{"formula": "CePaTe4 (cerium protactinium telluride)", "sg": "Imm2", "xc": "r2SCAN+rVV10", "volume per atom [A^3/atom]": 31.4}
{"formula": "CoNb3Se6", "sg": "P6322", "xc": "r2SCAN", "volume per atom [A^3/atom]": 20.0}
{"formula": "Na2ZnB2O5", "sg": "C2/c", "xc": "r2SCAN", "volume per atom [A^3/atom]": 12.1}
{"formula": "RbBrCl6", "sg": "C2/m", "xc": "r2SCAN+rVV10", "volume per atom [A^3/atom]": 30.8}
{"formula": "CsNaPbO3 (cesium sodium lead oxide)", "sg": "Cmcm", "xc": "r2SCAN", "volume per atom [A^3/atom]": 18.4}
{"formula": "C5H10Cl3MoO2", "sg": "P-1", "xc": "r2SCAN+rVV10", "volume per atom [A^3/atom]": 11.8, "lab value": "volume 12.16 Å³/atom (100 K, diffraction)"}
{"formula": "BiMn4Se8 (bismuth manganese selenide)", "sg": "R-3m", "xc": "r2SCAN+rVV10", "volume per atom [A^3/atom]": 24.1}
{"formula": "LiAgNpCl6 (lithium silver neptunium chloride)", "sg": "P-31c", "xc": "r2SCAN+rVV10", "volume per atom [A^3/atom]": 24.4}